Calculated properties

Q: What does DFT (r2SCAN) give for LiZnNbO₄ (lithium zinc niobate) in P4₁22, no. 91?
A: The net magnetic moment μ is 0.00 μB per atom.

Task: estimate the r2SCAN+rVV10 result for rock-salt stannous sulfide.
Answer: atomic volume 24.1 A^3/atom
Measurements on SnS (Fm-3m) find a volume of 24.39 Å³/atom (diffraction).

Q: What does Boltzmann equation in r2SCAN give for MgTa2O6 in P42/mnm (temperature: 300)?
A: The average κ_L (r2SCAN, 300 K) is 6 W/(m K), the mean phonon Γ/ω at room temperature (r2SCAN BTE) is 3.0 % and the fractional contribution of intermode tunnelling to κ_ph at room temperature from the phonon Boltzmann equation in r2SCAN is 9 %.

Q: What does DFT (r2SCAN) give for NbMoO5(OH) in P1?
A: The theoretical density is 4.30 g cm⁻³, the decomposition energy (negative if stable) is 30 meV/atom and the E_coh per atom is 5.69 eV atom⁻¹.

Q: What does DFT-PBEsol give for OsNiLa₂Si₆ in Amm2, no. 38?
A: The atomic volume is 17.2 A^3/atom.

Task: estimate the DFT (r2SCAN) result for DyAs (dysprosium monoarsenide) in Fm3̄m, no. 225 (remark: 4f moments left out).
Answer: net magnetic moment μ 0.00 μB per atom

Q: What does a learned potential, harmonic, on a structure that the potential relaxed and DFT didn't give for Mg₂BaSb₂ in P3̄m1, no. 164 (element: Sb)?
A: The lowest Γ-point optical phonon frequency from a machine-learned potential (negative if imaginary) is 74 cm⁻¹, the MLIP highest zone-center phonon frequency without the non-analytical correction is 243 cm⁻¹, the lowest cell-doubling zone-boundary phonon frequency (MLIP, imaginary modes shown as negative) is 44 cm⁻¹, the wavenumber of the largest imaginary mode from a machine-learned force field (written as negative, 0 if absent) is 0 cm⁻¹, the maximum phonon frequency (machine-learning potential) is 269 cm⁻¹ and the average phonon frequency from a machine-learning interatomic potential is 142 cm⁻¹.

Task: estimate the DFT (r2SCAN) result for Cu2P2SeS in P21/m.
Answer: formation energy per atom -0.24 eV atom⁻¹